## rutile (TiO2), uniaxial strain ε = +0.75% along [001]
DFT (PBEsol) results
volume: 10.3 Å³/atom
measured: unstrained TiO2 (P42/mnm): volume 10.38 Å³/atom (diffraction)

## ScZnInO4 [R3m], +1% biaxial strain in the (0001) plane
DFT (PBEsol) results
remark: without LO-TO splitting
highest Γ-point phonon frequency: 602 1/cm

## wurtzite AlSb [No. 186], biaxial ε_∥ = +2.4%, (0001) plane
DFT (PBE) results
lowest zone-center optical phonon frequency (negative if imaginary): 49.80 1/cm

## CdSO4 [No. 216], 1.5 GPa
WC results
calculated smallest valence-to-conduction band gap at the same k-point: 3.698 eV